Calculations on O3 Rh1 Sm1 (P2_1/m) with HSE06 (remark: 4f levels left out) yield a theoretical band gap of 2.6 eV. With r2SCAN, we obtain for Ir4 Ti5 (P-3m1) a theoretical band gap of 0.0 eV. With r2SCAN+rVV10, we obtain for PdSeO4 (palladium(II) selenate) (C2/c) a theoretical band gap of 1.6 eV. Calculations on Cu1 N1 Sr1 (Pnma) with HSE06 yield a theoretical band gap of 1.1 eV. With HSE06, we obtain for Cu2 F1 Nb7 O20 Tc1 (Cm) a theoretical band gap of 1.8 eV. With HSE06, we obtain for Ag2CdSiS4 (I-4) a theoretical band gap of 2.4 eV. In the lab, Ag2CdSiS4 (Pmn21) shows a band gap of 2.56 eV (powder, diffuse reflectance). Calculations on N19 Nb18 (C2) with r2SCAN yield a theoretical band gap of 0.0 eV. Calculations on GaSiTe (R-3m) (start: r²SCAN) with GW (G₀W₀@r2SCAN) yield a theoretical band gap of 1.5 eV. With HSE06, we obtain for La1 Lu1 Se3 (Pnma) a theoretical band gap of 2.0 eV. Calculations on PbGe2O6 (P-31m) with HSE06 yield a theoretical band gap of 1.6 eV. With HSE06, we obtain for In1 La1 S2 Se1 (Pnma) a theoretical band gap of 2.2 eV. With HSE06, we obtain for Dy1 Li1 Te2 (R-3m) (remark: 4f levels left out) a theoretical band gap of 1.5 eV. Calculations on Ac4PoTe5 (Pmc21) (start: r²SCAN) with GW (G₀W₀@r2SCAN) yield a theoretical band gap of 1.2 eV. Calculations on NbCoGe (Pnma) with r2SCAN yield a theoretical band gap of 0.0 eV. Calculations on B1 Bi2 Hf2 (R-3m) with r2SCAN yield a theoretical band gap of 0.0 eV. With DD-r2SCANH with spin-orbit coupling, we obtain for AsPSe3 (P21/c) a theoretical band gap of 2.5 eV. With HSE06, we obtain for BiCuOTe (bismuth copper oxytelluride) (P4/nmm) a theoretical band gap of 0.5 eV. When BiCuOTe (P4/nmm) is measured, the band gap is 0.4 eV (optical measurement). With r2SCAN, we obtain for AgCO2 (disilver oxalate) (P2_1/c) a theoretical band gap of 2.7 eV. Calculations on K2 N2 O5 (C2) (non-spin-polarized) with r2SCAN yield a theoretical band gap of 3.2 eV. Calculations on Br4 Cs1 Nb1 S1 (C2) with DD-RSH-CAM with spin-orbit coupling yield a theoretical band gap of 3.7 eV. Calculations on RaIn2Te4 (Cccm) with HSE06 yield a theoretical band gap of 1.9 eV. With HSE06, we obtain for Be2GeSiN4 (Pc) a theoretical band gap of 6.1 eV. Calculations on Au2 Sc1 Zn1 (Fm-3m) with r2SCAN yield a theoretical band gap of 0.0 eV. With DD-RSH-CAM with spin-orbit coupling, we obtain for F16 Se1 W3 (P-1) a theoretical band gap of 3.8 eV. With r2SCAN+rVV10, we obtain for Cr2 Li1 Na1 O7 (Cmcm) a theoretical band gap of 2.6 eV. Calculations on Cs1 Pd2 S3 (R-3m) with r2SCAN+rVV10 yield a theoretical band gap of 1.2 eV. With HSE06, we obtain for Gd1 O24 Sc14 Ti1 (P1) a theoretical band gap of 2.5 eV. With HSEsol, we obtain for Cu3 Na1 O6 Sn2 (C2/m) a theoretical band gap of 1.9 eV. Experiment gives Cu3 Na1 O6 Sn2 (C2/c) a band gap of 2.2 eV (powder, diffuse reflectance at room temperature). Calculations on Al1 B6 Gd1 Na1 O18 Sr4 Y1 (P1) with r2SCAN0 yield a theoretical band gap of 7.8 eV. Calculations on Li2 Mg3 P4 Sn1 (I-42m) with HSE06 yield a theoretical band gap of 2.3 eV. Calculations on ordered Cs0.5Li0.5BC7 (P-6m2) with r2SCAN yield a theoretical band gap of 0.1 eV. Calculations on Ag1 Al2 Li1 O12 Si3 Ti1 (P2_1) with r2SCAN yield a theoretical band gap of 3.7 eV.